Calculated properties

AM05 predicts that cadmium zinc sulfide (CdZnS2) (P-4m2) has a cell volume per atom of 22.4 Å3/atom.

PET-OMat-S (machine-learned potential) gives rubidium palladium telluride (Rb2PdTe2) (Immm) (+3% biaxial strain in the (001) plane) a cell volume per atom of 38.0 Å3/atom.

As measured, Na2O (Fm-3m) has a volume of 14.25 Å³/atom (diffraction). MS2 gives sodium oxide (Na2O) (Pn-3m) a cell volume per atom of 20.7 Å3/atom.

r²SCAN+D3(BJ) predicts that MoSeS (C2/m) (+1% biaxial strain in the (100) plane) has a cell volume per atom of 19.5 Å3/atom.

GGA-PBEsol predicts that Pb2GeSiO8 (Cmm2) (+1.5% biaxial strain in the (010) plane) has a cell volume per atom of 11.4 Å3/atom.

r²SCAN predicts that SnGe3Te4 (C2/m) has a cell volume per atom of 28.0 Å3/atom.

vdW-DF2 gives Mg2SSe (P-4m2) (+1% uniaxial strain along [110]) a cell volume per atom of 26.3 Å3/atom.

When HfO2 (P21/c) is measured, the volume is 11.53 Å³/atom (diffraction). PBE+D3(BJ) gives hafnium oxide (HfO2) (Pca21) a cell volume per atom of 11.2 Å3/atom.

GGA-PBEsol predicts that hafnium vanadium nitride (HfV5N6) (P-6m2) has a cell volume per atom of 8.8 Å3/atom.

r²SCAN predicts that SnGeS2 (Cm) (-1.5% biaxial strain in the (001) plane) (remark: doubtful: it relaxed to a cell whose proportions differ from the given one's by over 8%) has a cell volume per atom of 22.9 Å3/atom.

GGA-PBE predicts that BAlP2 (P3m1) has a cell volume per atom of 16.2 Å3/atom.

Experiment gives unstrained ZrSiO4 (I41/a) a volume of 9.81 Å³/atom (diffraction). GGA-PBEsol predicts that scheelite-type ZrSiO4 (-1% biaxial strain in the (100) plane) has a cell volume per atom of 9.7 Å3/atom.

In the lab, Cu3Se2 (P-421m) shows a volume of 17.54 Å³/atom (diffraction). PET-OMAD-S (machine-learned potential) predicts that copper selenide (Cu3Se2) (P4mm) has a cell volume per atom of 16.1 Å3/atom.

TPSS gives strontium titanium iridium oxide (Sr2TiIrO6) (P4/mmm) a cell volume per atom of 12.3 Å3/atom.

GGA-PBEsol predicts that magnesium zinc oxide (MgZnO2) (P3m1) has a cell volume per atom of 11.8 Å3/atom.

GGA-PBE predicts that Cu3Au-type Cu3Pt has a cell volume per atom of 13.0 Å3/atom.

In the lab, unstrained PbPdO2 (Imma) shows a volume of 15.05 Å³/atom (diffraction). GGA-PBE gives lead palladium oxide (PbPdO2) (Imma) (+0.75% uniaxial strain along [001]) a cell volume per atom of 15.9 Å3/atom.

GGA-PBE gives magnesium cadmium zinc oxide (Mg2CdZn5O8) (R3m) (+1.5% biaxial strain in the (0001) plane) a cell volume per atom of 13.1 Å3/atom.

GGA-PBEsol gives zirconium titanium oxide (ZrTiO4) (Cm) (+1.6% uniaxial strain along [010]) a cell volume per atom of 13.4 Å3/atom.

r²SCAN gives Nb5TaAs3P3 (Cm) a cell volume per atom of 16.7 Å3/atom.

LDA gives GeSn4C5 (R3m) a cell volume per atom of 14.7 Å3/atom.

GGA-PBEsol gives barium indium phosphide (BaInP) (I41md) a cell volume per atom of 29.1 Å3/atom.

PET-OMAD-S (machine-learned potential) gives hafnium zirconium niobium oxide (Hf2ZrNbO8) (Pmm2) (-2% biaxial strain in the (001) plane) a cell volume per atom of 10.5 Å3/atom.

GGA-PBEsol predicts that the W-Cu compound WCu (Pm-3m) has a cell volume per atom of 13.5 Å3/atom.

In experiments on unstrained ZnKF3 (Pm-3m), the volume is 13.29 Å³/atom (diffraction). GGA-PBEsol predicts that perovskite ZnKF3 (Pm-3m) (+2% uniaxial strain along [001]) has a cell volume per atom of 13.5 Å3/atom.

GGA-PBE gives the Fe-Ni-Cd-Zn compound FeNiCdZn (Pmm2) (+1.2% biaxial strain in the (001) plane) a cell volume per atom of 14.5 Å3/atom.

PBE+U gives CoHf2O5 (Cmcm) a cell volume per atom of 13.5 Å3/atom.

Experiment gives Mg2Cu (Fddd) a volume of 18.22 Å³/atom (diffraction). EAM (force field) gives the Mg-Cu compound Mg2Cu (P6222) (remark: doubtful: it relaxed to a cell whose proportions differ from the given one's by over 8%) a cell volume per atom of 19.6 Å3/atom.

GGA-PBE predicts that tantalum niobium vanadium oxide (TaNbV2O8) (P-1) (no spin) has a cell volume per atom of 11.0 Å3/atom.

WC gives Rb6PbO5 (I4mm) a cell volume per atom of 20.9 Å3/atom.

GGA-PBEsol gives Pb2SbVO6 (Pmm2) (+0.5% uniaxial strain along [010]) a cell volume per atom of 13.2 Å3/atom.

PBE+D3(BJ) gives calcium mercury fluoride (CaHgF4) (Cmmm) a cell volume per atom of 16.7 Å3/atom.